Computed values

In experiments on InMnNi2 (Fm-3m), the formation enthalpy is -97.99 kJ/mol, or -0.2539 eV/atom (298 K, direct reaction calorimetry). At the rVV10 level, L21 InMnNi2 shows a heat of formation of 0.0 eV/atom. Experiment gives YCd4O10B3 (Cm) a volume of 11.94 Å³/atom (293 K, diffraction). At the vdW-DF-cx level, YCd4O10B3 (No. 8) shows a volume of 12 Å³/atom. In experiments on AlTi2C (P63/mmc), the shear modulus is 118 GPa (polycrystal, ultrasonic speeds of sound), the Young's modulus is 270 GPa (ceramic) and the Poisson's ratio is 0.19 (polycrystal, ultrasonic speeds of sound). According to r2SCAN+D3, AlTi2C MAX phase has an isotropic shear modulus of 128 GPa, a Young's modulus of a randomly oriented polycrystal of 300 GPa, an orientation-averaged Poisson's ratio of 0.172, a C11 of 335 GPa, a C12 of 67.9 GPa and a C13 of 65.6 GPa. At the MS2 level, Zn2MoO7Te (No. 4) shows a computed minimum direct energy gap of 3.61 eV. According to LAK, Cs2HgCl4 (Pnma) has a heat of formation of -1.7 eV/atom. According to r2SCAN meta-GGA, KAsSe2 (No. 9) has a cohesive energy E_coh of 2.92 eV/atom. At the SCAN level, β-RuP4 (P-1) shows a heat of formation of -0.5 eV/atom. At the r2SCAN+D4 level, Sn2K2S5 (No. 15) shows a volume of 26 Å³/atom. In experiments on V2CAs (P63/mmc), a = 3.11, c = 11.3 Å (MAX phase). According to RPBE, V2CAs (No. 194) has a unit cell dimension a of 3.126 Å and a unit cell dimension c of 11.479 Å. In experiments on TiBaO3 (Pm-3m), the C44 is 108 GPa (cubic, single crystal, paraelectric phase). According to BLYP, cubic TiBaO3 (No. 221) has a C33 of 257 GPa, a C44 of 115 GPa and a C66 of 115 GPa. At the HSE06 hybrid DFT level, pyrochlore Hf2La2O7 (No. 227) shows a computed minimum direct energy gap of 5.95 eV. As measured, BaO (Fm-3m) has a shear modulus of 35.37 GPa (rock salt, 298 K, adiabatic, Hill average of single-crystal constants, ultrasonic pulse), a Poisson's ratio of 0.297 (rock salt, 298 K, adiabatic, Hill average of single-crystal constants, ultrasonic pulse), a C11 of 126.1 GPa (experimental value quoted from Madelung's handbook) and a C12 of 49 GPa. At the HSEsol level, rock-salt BaO (Fm-3m) shows an isotropic shear modulus of 39.5 GPa, a Young's modulus of a randomly oriented polycrystal of 102 GPa, an orientation-averaged Poisson's ratio of 0.294, a C11 of 142 GPa, a C12 of 52.7 GPa and a C13 of 52.7 GPa. At the vdW-DF3-opt2 level, Na6Si3OS8 (P21/c) shows a unit cell dimension a of 6.758 Å, a unit-cell parameter b of 14.287 Å, a unit cell dimension c of 17.356 Å and a unit-cell angle β of 112.54 degrees. Experiment gives MgS (Fm-3m) a volume of 17.61 Å³/atom (diffraction). According to PBE+D3, rocksalt MgS has a volume of 17 Å³/atom. In the lab, AlTa4C3 (P63/mmc) shows a volume of 12.64 Å³/atom (293 K, diffraction). According to DFT (PBE), AlTa4C3 (No. 194) has a volume of 13 Å³/atom. According to revPBE, GdIn3 (Pm-3m) (remark: in its own antiferromagnetic order) has a net spin moment of 0.0 μB/atom. Experimentally, MoSe2 (P63/mmc) has an electronic permittivity of 17.1 (2H, in the basal plane, infrared reflectivity). At the HSEsol level, 2H-MoSe2 (P63/mmc) shows an electronic contribution to the dielectric constant of 11.9. In experiments on WNa3O4Cl (P4/nmm), a = 7.518, c = 5.36 Å (293 K, diffraction). According to rVV10, WNa3O4Cl (No. 129) has a unit cell dimension a of 7.498 Å and a unit cell dimension c of 5.321 Å. At the optB88-vdW level, GdCd4O(BO3)3 (Cm) shows a computed minimum direct energy gap of 2.17 eV. At the HSE06 hybrid DFT level, geikielite (TiMgO3) (No. 148) shows a C33 of 287 GPa, a C44 of 83.7 GPa and a C66 of 102 GPa. In experiments on BPO4 (I-4), the refractive index is 1.597 (high-cristobalite type, at 589 nm, mean index) and the size of the birefringence is 0.0052 (at 1014 nm). At the r2SCANh level, cristobalite-type BPO4 (No. 82) (remark: of the electrons alone, at long wavelengths) shows a refractive index of 1.58 and an optical anisotropy Δn of 0.00555. When Pd3P2S8 (P-3m1) is measured, the volume is 22.54 Å³/atom (diffraction). At the PBE0 level, Pd3P2S8 (P-3m1) shows a volume of 26 Å³/atom. As measured, NaBr (Fm-3m) has an electronic permittivity of 2.6 (rocksalt, long-wavelength electronic). At the HSEsol level, B1 NaBr shows an electronic contribution to the dielectric constant of 2.76. At the PBEsol-1/2 level, MnNa2Ge2Se6 (No. 140) (geometry optimized at the r²SCAN+rVV10 level) shows a computed minimum direct energy gap of 1.64 eV.